DFT results

Sc4IrNi2Zn (R-3m), -1% uniaxial strain along [1-100] by GGA-PBEsol → calculated E<sub>gap</sub> 0.00 eV
lanthanum yttrium oxide (LaY<sub>2</sub>O<sub>4</sub>) (Cmcm), on the lattice of LaSc2O4 by GGA-PBEsol → θ<sub>D</sub> from elastic constants 496.1 K
C<sub>12</sub>H<sub>4</sub>I<sub>4</sub>O<sub>2</sub>S<sub>4</sub> (P-1), -1% biaxial strain in the (100) plane by optPBE-vdW → total energy per atom referenced to zero strain 0.416 meV/atom, mean in-plane normal stress in the tension-positive convention -0.261 GPa
La<sub>2</sub>ScAg intermetallic (I4/mmm) by PET-OMat-S (machine-learned potential) → bulk modulus K 40 GPa
potassium lutetium iron chloride (KLuFeCl<sub>6</sub>) (P312) by GGA-PBEsol → volume 28.0 Å³ per atom
C14 Laves phase TaCo<sub>2</sub>, +0.5% biaxial strain in the (0001) plane by PET-OMat-S (machine-learned potential) → total energy per atom referenced to zero strain 0.805 meV/atom, mean in-plane normal stress in the tension-positive convention 2.013 GPa
NiV2O6 (Cmmm), on the lattice of NiTa2O6 by HSE → magnetization M 0.22 μB/atom
Ru4Ni5Pt (Amm2), on the lattice of Co4Ni5Pt by HSE → calculated E<sub>gap</sub> 0.00 eV
Br1 Cl1 Ga2 O6 (R3m) by GGA-PBEsol → bulk modulus K 17 GPa
calcium titanium nitride (CaTiN<sub>2</sub>) (Pmmn) by BLYP → enthalpy of formation -1.79 eV atom⁻¹
tetragonal BTO by r2SCAN+D3(BJ)-ATM → volume 12.9 Å³ per atom; vs experiment: volume = 12.86 Å³/atom (diffraction)
AgCu<sub>4</sub>NiSn<sub>2</sub> intermetallic (Pmm2), -3% uniaxial strain along [010], other dimensions held by MACE-MPA-0 (machine-learned potential) → total energy per atom referenced to zero strain 6.044 meV/atom, applied uniaxial stress (σ > 0 for tension) -4.638 GPa
titanium molybdenum sulfide (TiMo<sub>2</sub>S<sub>8</sub>) (C2/m), on the lattice of ZrMo2S8 by r2SCAN+rVV10 → average DOS within approximately ±0.4 eV of the Fermi level 0.249 states/eV per atom
potassium thallium ruthenium fluoride (KTlRuF<sub>6</sub>) (F-43m) by WC (remark: doubtful: the average over energy may be far from the value at the Fermi level itself, and can even change the other way) → average DOS within approximately ±0.2 eV of the Fermi level 0.868 states/eV per atom
stannous oxide (Pnma) by r2SCAN+rVV10 → bulk modulus K 21 GPa; vs experiment: SnO (P4/nmm): bulk modulus = 35 GPa
NbIr<sub>2</sub>Cu<sub>3</sub>Al<sub>2</sub> intermetallic (P3m1) by r²SCAN → volume 14.7 Å³ per atom
Nb<sub>2</sub>TaAu<sub>2</sub> intermetallic (I4/mmm), on the lattice of Nb2VAu2 by PET-MAD-S 1.6 (machine-learned potential) → G<sub>Hill</sub> 66.67 GPa, VRH-averaged elastic modulus E 180.3 GPa, elastic stiffness coefficient c<sub>11</sub> 247.0 GPa, elastic stiffness coefficient c<sub>12</sub> 201.0 GPa, elastic stiffness coefficient c<sub>13</sub> 158.6 GPa, elastic stiffness coefficient c<sub>33</sub> 298.5 GPa
Ag3Co3Al (R3m), spins ferromagnetic by GGA-PBEsol → volume 13.6 Å³ per atom
PbPtO4 (I41md) by MACE-MPA-0 (machine-learned potential) → minimum optical phonon frequency ω<sub>min</sub> at the Γ point (imaginary modes negative) -29.85 cm-1
In2B2N3Sb (Imm2) by AM05 → average DOS within approximately ±0.2 eV of the Fermi level 0.185 states/eV per atom
technetium platinum oxide (TcPt<sub>3</sub>O<sub>6</sub>) (Cmmm), +1.5% biaxial strain in the (010) plane by HSE → calculated E<sub>gap</sub> 0.00 eV
BaSi7P10 (P1), +0.8% biaxial strain in the (001) plane by GGA-PBEsol → calculated E<sub>gap</sub> 0.61 eV
NbSeSH (R3m), -3% uniaxial strain along [11-20] by HSE06+D3 → calculated E<sub>gap</sub> 2.14 eV
rock-salt scandium monoselenide (Fm-3m) by r²SCAN → volume 20.4 Å³ per atom; vs experiment: volume = 20.09 Å³/atom (diffraction)
Ti2Ag5 (I4/mmm), -0.75% uniaxial strain along [100] by EAM (force field) → volume 17.4 Å³ per atom
Au2GaAl2 (Cmc21) by r²SCAN (remark: doubtful) → average DOS within approximately ±0.2 eV of the Fermi level 0.287 states/eV per atom
Pd3Au3In2 (Pmmm) by r²SCAN (remark: doubtful: the k-mesh, or the interpolation on it, may be too coarse) → average DOS within approximately ±0.2 eV of the Fermi level 0.357 states/eV per atom
Pd<sub>8</sub>Al intermetallic (I4/mmm) by GGA-PBEsol (remark: doubtful) → average DOS within approximately ±0.2 eV of the Fermi level 1.070 states/eV per atom
Y<sub>2</sub>Co<sub>4</sub>In<sub>3</sub> intermetallic (P-3m1) by r²SCAN → average DOS within approximately ±0.2 eV of the Fermi level 0.784 states/eV per atom, spin polarization near E<sub>F</sub> -33.47 %, largest atomic spin magnetic moment 1.346 μ_B
Ag2HfSO6 (R3) by GGA-PBEsol → strong optical absorption onset E<sub>onset</sub> at 10 μm⁻¹ 2.676 eV, reflectivity R(λ = 589 nm) 18.30 %, index of refraction at 589 nm 2.475, extinction coefficient at 589 nm 0.201, index of refraction at 193 nm 2.143, extinction coefficient at 193 nm 0.886
C4 Hf1 Si4 Sn1 (Cm), +3% biaxial strain in the (001) plane by GAM → total energy per atom referenced to zero strain 12.65 meV/atom, mean in-plane normal stress in the tension-positive convention 2.861 GPa
molybdenum indium oxide (Mo<sub>3</sub>InO<sub>9</sub>) (P6mm), +3.6% uniaxial strain along [0001], other dimensions held by vdW-DF-cx → magnetization M 0.05 μB/atom